Calculated properties

formula  space group  case  functional  remark  result  observed
PtSbAs  P21/c  (001) surface, 9.4 Å film  BEEF-vdW  doubtful: it includes the strain energy of another functional's geometry  surface energy γ 0.77 J m⁻²  -
GaAl4P2As3  I-4m2, tetragonal  neutral vacancy on the As sublattice (V_As) (site 2 of 2), 50-atom cell, from the pure elements  PET-OMat-S+D3(BJ) (machine-learned potential)  -  ΔE_f 3.49 eV  -
Ba2As  I4/mmm  Sn substituting for As, 1 in 10  PBEsol  -  substitution energy 1.06 eV  -
Sc2S  P6_3/mmc, hexagonal  (10-10) surface, 5.9 Å film  PBEsol  -  surface energy γ 1.19 J m⁻²  -
TaNb2WC4  R3m, rhombohedral  -  PET-OMat-S (machine-learned potential)  -  isotropic shear modulus μ (Hill approximation) 165.4 GPa; aggregate Young's modulus Y (VRH) 420.5 GPa; C11 520.8 GPa; C12 187.8 GPa; C13 215.2 GPa; C33 480.6 GPa  -
ZnGa4As4S  R3m, rhombohedral  (11-20) surface, 6.0 Å film  PBEsol  -  surface energy γ 0.68 J m⁻²  -
HfZrTa4  F-43m  V substituting for Hf, 1 in 4  r2SCAN  doubtful  substitution energy 0.77 eV  -
Ti2Co2Cu2GaAl  P-4m2, tetragonal  -  r2SCAN  -  density of states within about 0.4 eV of the Fermi energy 0.734 states/eV per atom  -
calcium fluorotitanate (CaTiF6)  Fm-3m, cubic  (0 0 1) surface, 12.3 Å film  PET-MAD-S 1.6 (machine-learned potential)  -  surface energy γ 0.36 J m⁻²  -
Co2Al3  I4/mmm, tetragonal  substitutional Cu impurity at the Co site (Cu_Co), 1 in 10  mBEEF  -  density of states within about 0.4 eV of the Fermi energy 0.228 states/eV per atom; spin polarization near E_F 16.98 %; cell spin magnetic moment 7.137 μ_B; largest local magnetic moment (spin contribution) 1.020 μ_B  -
tolovkite (IrSbS)  -  substitutional Br impurity at the S site (Br_S), 1 in 8  rMGGAC  doubtful: the moment doesn't fit the electron count, so bands are partly filled on this k-mesh  cell spin magnetic moment 0.782 μ_B; largest local magnetic moment (spin contribution) 0.107 μ_B  -
HfZr2S4Se2  P-3m1  neutral Se vacancy, 63-atom cell  r²SCAN+D3(BJ)  -  average nearest-neighbor outward relaxation at the defect site 0.328 Å; maximum host-atom displacement 0.331 Å  -
Sc2InN3  P4/nmm  -  r2SCAN  -  volume 11.9 Å³/atom  -
CsTl4I5  Immm, orthorhombic  -  HSE06  -  computed lowest direct band-gap energy E_dir 3.262 eV  -
FeCuSbAsO6  R3  -  CHGNet 0.3.0 (machine-learned potential)  -  C44 29.18 GPa; highest phonon frequency at q = 0 for the cell used in the calculation 614.4 cm-1; Poisson's ratio (Voigt–Reuss–Hill average) 0.409; isotropic aggregate V_P 5.011 km/s; shear sound speed (polycrystalline) 1.962 km/s; Debye temperature from elastic constants 288.2 K  -
Ti3Ta4NbC4  P3m1, trigonal  substitutional Sc impurity at the Ti site (Sc_Ti) (site 1 of 3), 8.33% Sc  PBEsol  -  density of states within about 0.4 eV of the Fermi energy 0.683 states/eV per atom  -
DyBiV2O8  I-4m2  -  TASK  -  net spin moment 0.42 μB per atom  -
KNaO  P3m1, trigonal  -  PBEsol  -  volume 20.0 Å³/atom  -
orthorhombic magnesium silicon nitride  -  substitutional Sb impurity at the Mg site (Sb_Mg), 25% Sb  r²SCANh  doubtful: the cells may differ in a second way, such as a distortion that only some of them made, so their differences needn't come from the stated change  computed largest eigenvalue gap in the neighborhood of the Fermi level 1.024 eV; computed E_LUMO − E_HOMO 1.024 eV  undoped MgSiN2 (wurtzite-type superstructure, orthorhombic, Pna21): band gap 5.6 eV (powder, X-ray absorption and emission spectroscopy)
MgZn5O6  C2/m, monoclinic  (1 0 0) surface, 19.1 Å film  rigid-ion Morse (force field)  -  surface energy γ 1.02 J m⁻²  -
RbSnTe2S  P-1, triclinic  -  PET-MAD-S 1.6 (machine-learned potential)  -  frequency of the lowest Γ-point optical mode (negative values denote imaginary frequencies) 33.92 cm-1  -
Pd8Al  I4/mmm, tetragonal  -  PBEsol  -  density of states within about 0.2 eV of the Fermi energy 1.072 states/eV per atom; isotropic shear modulus μ (Hill approximation) 56.70 GPa; aggregate Young's modulus Y (VRH) 155.4 GPa; C11 300.2 GPa; C12 118.9 GPa; C13 180.4 GPa  -
CaYCu2Ge2  P-3m1, trigonal  neutral Cu antisite on the Ge site (Cu_Ge), 24-atom cell  HSE06  -  density of states within about 0.4 eV of the Fermi energy 0.293 states/eV per atom  -
Y4Co2Pd  C2/m, monoclinic  -  HSE06  -  volume 21.6 Å³/atom  -
Nb6WPt  I4/mmm  -  PBEsol  -  frequency of the lowest Γ-point optical mode (negative values denote imaginary frequencies) 105.0 cm-1  -
Ag3Cu2  R-3m  -  PBEsol  -  bulk modulus 132 GPa  -
Mg3Ga  P-6m2, hexagonal  neutral interstitial Mg (Mg_i), 48-atom cell, Mg-rich  HSE06  doubtful: it includes the strain energy of another functional's geometry  ΔE_f 0.56 eV  -
Sc6MnGa5  Immm  -  r2SCAN  -  volume 18.0 Å³/atom  -
Au2Cu8Ge  -  slab cut parallel to the (100) plane, about 13 Å thick (on the ordered crystal's own axes), with Hg for the outermost Au  LDA  -  work function Φ 4.89 eV  -
HfMoO5  Pm, monoclinic  -  LDA  -  electron effective mass 0.89 m_e  -
Co2ZnSi  -  slab cut parallel to the (110) plane, about 11 Å thick (on the ordered crystal's own axes)  PBEsol  -  work function Φ 4.94 eV  -
CaIrIn2  Cmcm  (010) surface, 10.4 Å film  r2SCAN  doubtful  density of states within about 0.2 eV of the Fermi energy 0.462 states/eV per atom  -